We ran HSE06 hybrid DFT on a neutral Se interstitial in ZnIn3AsSe4 (space group P1) (36-atom cell, from the pure elements) and found that its E_form is 1.54 eV.
We ran DFT-LDA on the (100) surface of IrAsTe (space group Pmn21, #31) (slab thickness = 17.7 Å) and found that its work function φ is 5.12 eV.
When a neutral W-on-Pt antisite in W2CoPt (space group I4/mmm) (36-atom cell, from the pure elements) is calculated with HSE06 hybrid DFT (remark: doubtful: it includes the strain energy of another functional's geometry), the E_form is 2.26 eV.
We ran r2SCAN+D3(BJ) on Ga2In2SSe3 (space group P3m1, #156) and found that its computed width of the largest electronic gap close to E_F is 1.093 eV and its computed E_LUMO − E_HOMO is 1.093 eV.
When TiMg7H16 (space group Fm-3m, #225) is calculated with TPSS (remark: doubtful), the spin polarization near the Fermi level is 28.49 %.
When a two-dimensional structure of arsenious oxide is calculated with HSE06 hybrid DFT, the E_vac − E_CBM is 1.70 eV.
When a neutral He interstitial defect (He_i) in Cd3AsI3 (space group Pm, #6) (supercell size: 28 atoms) is calculated with r2SCAN meta-GGA, the maximum change in position of a host atom is 0.071 Å.
When the (100) surface of Na4LiI5 (space group Immm) (4.4 Å film) is calculated with optB88-vdW, the ionization energy is 5.76 eV.
When SnLaMg2Ge (space group I4mm, #107) is calculated with r2SCAN meta-GGA, the E_form is -0.58 eV atom⁻¹.
When the (100) surface of Cd3SSeTe (space group Imm2, #44) (slab thickness = 8.7 Å) is calculated with r2SCAN meta-GGA, the E_vac − E_CBM is 4.10 eV.
When NaCl-type sodium hydride is calculated with DFT-LDA, the bulk modulus is 28 GPa. Measurements on it find a bulk modulus of 19.4 GPa (powder, high-pressure X-ray diffraction).
When Al4Ni5CoTa2 (space group I4/mmm, #139) is calculated with r2SCAN meta-GGA, the E_form is -0.50 eV atom⁻¹.
When the (11-20) surface of Ca2SF2 (space group P-3m1) (9.7 Å film) is calculated with HSE06 hybrid DFT, the computed E_gap is 3.93 eV.
We ran N12 on neutral antisite Rh on the Ga sublattice (Rh_Ga) (5-fold site) in Ga3InRh4Ca2 (space group P-4m2, #115) (30-atom supercell, elemental reference states) (remark: doubtful: it includes the strain energy of another functional's geometry) and found that its E_form is 2.57 eV.
When neutral antisite P on the As sublattice (P_As) in ordered TaAs0.4P0.6 (space group P-6m2, #187) (30-atom supercell, elemental reference states) is calculated with PET-MAD-S 1.6 (machine-learned potential), the E_form is -0.68 eV.
We ran DFT (PBEsol) on the (100) surface of MoNb3Ta (space group P-1, #2) (slab thickness = 10.3 Å) and found that its work function φ is 3.84 eV.